| compound | space group | case | method | remark | result | expt. |
|---|---|---|---|---|---|---|
| AgInTeSe | #24 | temperature: 600, bands: hse06, carriers: electrons, doping: 19 | strained cells' stresses (r2SCAN+rVV10) | - | longitudinal elastic modulus (AMSET input) 65 GPa | - |
| Sr4Cd3Si5 (10-11) | #194 | - | DFT-r2SCAN | - | surface energy σ 0.72 J/m2 | - |
| molybdenum(IV) oxide | #62 | - | DFT-HSE06 | - | volume 10.7 A^3/atom | MoO2 (P21/c): volume 10.83 Å³/atom (diffraction) |
| Pd4GaSn | Pmn21 | - | DFT-r2SCAN | - | bulk modulus 152 GPa | - |
| Sr2V3O9 | #9 | - | r2SCAN+U with the gap of HSE06, with independent particles | - | imaginary refractive index k of the film at 193 nm 1.10; film n at 193 nm 2.29 | - |
| PtTe | #166 | - | r2SCAN+D4 | - | G 28 GPa; Young's modulus of elasticity 74 GPa | - |
| MgSb2Te4 | #166 | - | DFT-HSE06 | - | calculated minimum direct energy gap 0.88 eV; calculated band gap with SOC 0.60 eV | - |
| Mg3Ga2S6 | #146 | - | MPB, on r2SCAN+rVV10 with the gap of HSE06 | - | shortest wavelength with anomalous dispersion in a waveguide 729 nm | - |
| Zr6CoAs2 | P-62m | - | DFT-r2SCAN | - | r2SCAN pairing gap variation over the Fermi surface, with spin-orbit correction if any 64 %; London magnetic penetration depth of the defect-free crystal (r2SCAN plus any SOC correction) 75 nm; ξ_clean (r²SCAN, incl. spin-orbit coupling correction, if any) 195 nm; product λ⟨ω²⟩ of EPC constant and mean square phonon frequency in r2SCAN, with any SOC correction 165 meV²; Allen-Dynes logarithmic average frequency ωln (r2SCAN, any SOC correction included) 16.0 meV; thermodynamic critical field μ₀H_c(T = 0 K) 18 mT | - |
| ullmannite-type BiIrS | - | - | DFT-r2SCAN | - | bulk modulus 137 GPa | - |
| CdAlAsSe | #25 | - | r2SCAN+rVV10 | - | formation energy from the elements -0.60 eV per atom | - |
| Y5Au2 | #15 | - | DFT-r2SCAN | - | volume 28.3 A^3/atom | - |
| Cu2ZnSiSe2S2 | #5 | - | strained cells' levels (r2SCAN, without spin-orbit coupling) | - | DP constant for holes 1.6 eV | - |
| Ag3In2 | #164 | - | DFT-r2SCAN | - | formation energy from the elements 0.05 eV per atom | - |
| FeZrCl6 | #163 | - | r2SCAN+U+rVV10 | the magnetic order is undecided | largest site-resolved magnetic moment 3.61 Bohr magnetons; magnetisation μ0M 0.00 T; energy of the lowest non-ferromagnetic order relative to the ferromagnetic state 0.0 meV per magnetic atom | - |
| Lu3NiGa5 (10-10) | #189 | no spin | DFT-r2SCAN | - | work function Φ 3.66 eV | - |